Calculated properties

When lanthanum tungsten nitride (LaWN3) in Pmc21 is calculated with GGA-PBEsol (remark: doubtful: the gap is so narrow that the bands may be crossed or inverted), the calculated bandgap energy is 0.13 eV. As measured, LaWN3 (R3c) has a band gap of 1.2 eV (powder).
When K3RbMgAs2 in R3m is calculated with GGA-PBEsol, the calculated bandgap energy is 0.35 eV.
We ran r²SCAN+rVV10 on Au5Cu in P4/mmm and found that its calculated bandgap energy is 0.00 eV.
When C1 Mg1 Sc2 in R-3m is calculated with HSE12s, the calculated bandgap energy is 0.00 eV.
We ran HSE on VWTaRu in F-43m and found that its calculated bandgap energy is 0.00 eV.
When Ga1 La1 Se2 in P21 is calculated with HSE, the calculated bandgap energy is 1.07 eV.
When alpha-sodium borohydride in F-43m is calculated with WC, the calculated bandgap energy is 6.33 eV.
We ran HSE on Pt2 Rh1 Zn1 in I-4m2 and found that its calculated bandgap energy is 0.00 eV.
When Ag2 B1 in Pnnm is calculated with optB88-vdW, the calculated bandgap energy is 0.00 eV.
We ran LDA on Cs2 O5 S1 Se1 in P1 and found that its calculated bandgap energy is 2.97 eV.
We ran rVV10 on alpha-Bi2SeO5 in Aem2 and found that its calculated bandgap energy is 2.66 eV.
When wurtz-stannite Ag2CdSiS4 (under biaxial strain of +2.4% in the (010) plane) is calculated with v2-sregTM, the calculated bandgap energy is 1.22 eV. In the lab, unstrained Ag2CdSiS4 (Pmn21) shows a band gap of 2.56 eV (powder, diffuse reflectance).
When Al4 As3 In2 N3 in P3m1 (at the lattice parameters of In2Al4N3P3) is calculated with HSE, the calculated bandgap energy is 0.00 eV.
When C1 N2 Nb4 Si1 in Pmm2 is calculated with GGA-PBEsol, the calculated bandgap energy is 0.00 eV.
When half-Heusler YPdSb is calculated with HSE, the calculated bandgap energy is 0.47 eV.
We ran HSE on La4S2TeSeH4 in C2/m (+1.6% biaxial strain in the (001) plane) and found that its calculated bandgap energy is 2.79 eV.
When Al2 Ga1 Mn1 in I4/mmm is calculated with LDA+SOC, the calculated bandgap energy is 0.00 eV.
We ran HSE on H1 In1 Rb1 Sb1 in P3m1 and found that its calculated bandgap energy is 1.26 eV.
We ran r²SCAN+SOC on Au1 Rh1 Ti4 in P4/mmm and found that its calculated bandgap energy is 0.00 eV.
We ran r²SCAN on Cl8 Pb3 Sn1 in Cm and found that its calculated bandgap energy is 3.36 eV.
We ran HSE on molybdenum (Mo) ((111) plane strained biaxially by +1.6%, remaining dimensions unchanged) and found that its calculated bandgap energy is 0.00 eV. Measurements on unstrained Mo (Im-3m) find a band gap of 0 eV (a metal, no gap).
When In2BiSbS2 in Cm is calculated with rev-vdW-DF2, the calculated bandgap energy is 0.71 eV.
We ran optB88-vdW on Hf1 O4 Sn1 in C2/c and found that its calculated bandgap energy is 3.25 eV.
When TiMo3Si2C6 in P3m1 is calculated with LDA, the calculated bandgap energy is 0.00 eV.
We ran r²SCAN on Cs1 Na2 S1 Sb1 Se3 in Cm and found that its calculated bandgap energy is 2.09 eV.
We ran r²SCAN+D3(BJ) on monoclinic GaTe in C2/m (+4.5% uniaxial strain along [010], other dimensions held) and found that its calculated bandgap energy is 1.00 eV. Measurements on unstrained GaTe (monoclinic layered, C2/m) find a band gap of 1.66 eV (photoluminescence).
When As1 K4 Na2 P1 in P-6m2 is calculated with HSE, the calculated bandgap energy is 0.82 eV.
When K3LiO2 in Ibam is calculated with GGA-PBEsol, the calculated bandgap energy is 1.88 eV.
When Al1 N4 Sc2 Y1 in P3m1 (at the lattice parameters of Sc2InAlN4) is calculated with HSE, the calculated bandgap energy is 3.49 eV.
We ran HSE on Al3 Ge1 O8 Sc1 in Cm and found that its calculated bandgap energy is 5.48 eV.
We ran TASK on Al1 Ga1 N2 in R-3m and found that its calculated bandgap energy is 4.04 eV.
When KZn4Sb3 in P4/mmm is calculated with LDA, the calculated bandgap energy is 0.00 eV.